Fr$_2$KU$_2$Si$_4$O$_{14}$ (#65) was studied in HSE06 hybrid DFT, where its calculated smallest direct gap equals 1.20 eV.
When Cu5FeS4 (Pbca) is measured, the band gap is 1.0 eV. Within HSE06 hybrid DFT, Cu5FeS4 (Pm) is found to have a calculated smallest direct gap of 0.84 eV.
Within HSE06 hybrid DFT, Rb2CdGeBr6 (R-3) is found to have a calculated smallest direct gap of 2.96 eV and a calculated E$_{gap}$ with SO coupling of 2.17 eV.
Within GW (G₀W₀@r2SCAN), In(IO$_3$)$_3$ (#148) is found to have a calculated smallest direct gap of 5.26 eV, a Z factor at the valence band edge of 0.76, a CBM quasiparticle weight Z of 0.82, a calculated E$_{gap}$ with SO coupling of 5.15 eV and a calculated minimum direct band gap with spin-orbit coupling of 5.23 eV.
Within r2SCAN+rVV10, KSrVSe$_4$ (#11) is found to have a calculated smallest direct gap of 1.22 eV.
Ba$_2$PbTe$_3$ (#71) was studied in HSE06 hybrid DFT, where its calculated smallest direct gap equals 2.21 eV, its calculated E$_{gap}$ with SO coupling equals 1.73 eV and its calculated minimum direct band gap with spin-orbit coupling equals 1.86 eV.
Within HSE06 hybrid DFT, Cr(SO$_4$)F (#2) is found to have a calculated smallest direct gap of 4.81 eV.
Within r2SCAN meta-GGA, TlInCr2O8 (P-3m1) is found to have a calculated smallest direct gap of 3.10 eV and a calculated E$_{gap}$ with SO coupling of 3.04 eV.
When OsP2 (Pnnm) is measured, the band gap is 1.13 eV (powder, 298 K, diffuse reflectance). marcasite-type OsP$_2$ (#58) was studied in HSE06 hybrid DFT, where its calculated smallest direct gap equals 1.81 eV, its calculated E$_{gap}$ with SO coupling equals 1.35 eV and its calculated minimum direct band gap with spin-orbit coupling equals 1.62 eV.
Within r2SCAN+rVV10, Cs$_5$ClF$_4$ (#12) is found to have a calculated smallest direct gap of 5.83 eV.
Within HSE06 hybrid DFT, Li$_3$CeBr$_6$ (#5) is found to have a calculated smallest direct gap of 4.80 eV.
CsPOS$_2$ (#71) was studied in HSE06 hybrid DFT, where its calculated smallest direct gap equals 4.12 eV and its calculated E$_{gap}$ with SO coupling equals 4.12 eV.